How well do first-principles methods describe YPt3B (P4mm)?

Bulk modulus: calculated: r²SCAN 195 GPa; PBEsol 203.2 GPa; PET-OMAD-S (machine-learned potential) 189.9 GPa | measured: 185 GPa (synchrotron powder XRD in a diamond anvil cell with He)